First-principles data

According to r2SCAN+U, Sr7V2O6(PO4)2P2 (P-3m1) has a cell volume per atom of 16.4 Å^3/atom.

At the DFT (r2SCAN) level, Zr2FeH5 (Cmcm, no. 63) shows a net magnetization of 0.00 μB/atom.

According to DFT (r2SCAN), ScNi2Si (Cmcm, no. 63) has a mass per unit volume of 5.85 g/cm3, a decomposition energy (negative if stable) of 62 meV atom⁻¹, a crystal binding energy relative to isolated atoms of 5.23 eV/atom and a Fermi-level density of states of 0.43 per eV per atom.

According to r2SCAN+rVV10, PdICl (P-1, no. 2) has a cell volume per atom of 28.2 Å^3/atom.

According to DFT (r2SCAN), MnO(SO4)·H2O (C2, no. 5) has a net magnetization of 0.00 μB/atom.

In experiments on Rb3Mn2Cl7 (I4/mmm), the Néel temperature is 64.5 K (Sr3Ti2O7 type, three-dimensional ordering, approximate). At the r2SCAN+U+rVV10 fit to orders, Monte Carlo level, Rb3Mn2Cl7 (I4/mmm, no. 139) shows a T_N (fit to magnetic configurations) of 66 K.

According to hybrid DFT (HSE06), CoAsO4 (P3121, no. 152) has a theoretical band gap of 3.10 eV.

According to r2SCAN+rVV10, Ag2CdS2 (I-42d, no. 122) has a cell volume per atom of 24.0 Å^3/atom.

At the DFT (r2SCAN) level, CuPdF6 (P-1) shows a mass per unit volume of 4.95 g/cm3, a decomposition energy (negative if stable) of -51 meV atom⁻¹ and a crystal binding energy relative to isolated atoms of 3.27 eV/atom.

According to DFT (r2SCAN), LiGaS2 (lithium gallium sulfide) (P212121, no. 19) has a net magnetization of 0.00 μB/atom.

At the hybrid DFT (HSE06) level, NaScF4 (sodium scandium tetrafluoride) (I41/a, no. 88) shows a theoretical band gap of 8.68 eV.

At the DFT (r2SCAN) level, CsCu3S2 (P-3m1, no. 164) shows a cell volume per atom of 27.3 Å^3/atom.

At the r2SCAN+U+rVV10 level, Cs2MnPdBr6 (Fm-3m, no. 225) shows a mass per unit volume of 5.01 g/cm3 and a decomposition energy (negative if stable) of 45 meV atom⁻¹.

According to r2SCAN+rVV10, Cs2Sn2S5 (C2/c) has a mass per unit volume of 4.15 g/cm3, a decomposition energy (negative if stable) of 2 meV atom⁻¹ and a crystal binding energy relative to isolated atoms of 3.60 eV/atom.

According to DFT (r2SCAN), Ba2CdTl2Pb (P3m1, no. 156) has a formation energy of -0.55 eV/atom.

According to DFT (r2SCAN), MgZrS2 (R-3m, no. 166) (without spin polarization) has an incompressibility of 106 GPa.

According to DFT-PBE, NaTaF6 (sodium hexafluorotantalate) (Fm-3m, no. 225) has a shear modulus G of 9.3 GPa and a Young's modulus of 24 GPa.

At the r2SCAN+rVV10 level, LiAlSbI7 (P21, no. 4) shows a theoretical band gap of 2.38 eV.

According to DFT (r2SCAN), TcClF3 (P-4n2, no. 118) has a maximum altermagnetic spin splitting of 0.23 eV, a mean altermagnetic spin-splitting energy ⟨ΔE⟩ of 0.038 eV and an E(lowest non-altermagnetic order) − E(lowest altermagnetic order) of 0.7 meV per magnetic atom.

According to DFT (r2SCAN), CsTlH2 (Cmcm, no. 63) has a mass per unit volume of 5.17 g/cm3, a crystal binding energy relative to isolated atoms of 1.97 eV/atom and a Fermi-level density of states of 0.008 per eV per atom.

According to DFT (r2SCAN), Rb2Ag7 (P-3m1, no. 164) has a shear modulus G of 8 GPa and a Young's modulus of 23 GPa.

Experiment gives PtAs2 (Pa-3) a volume of 17.70 Å³/atom (diffraction). At the DFT-PBE level, PtAs2 (Pa-3) shows a cell volume per atom of 18.5 Å^3/atom.

As measured, NaFe(SeO4)2 (C2/m) has a volume of 13.34 Å³/atom (diffraction). At the DFT-PBE level, NaFe(SeO4)2 (C2/m, no. 12) shows a cell volume per atom of 14.4 Å^3/atom.

When Ag2O (Pn-3m) is measured, the volume is 17.98 Å³/atom (diffraction). At the DFT-PBE level, Ag2O (argentous oxide) (Fd-3m, no. 227) shows a cell volume per atom of 14.9 Å^3/atom.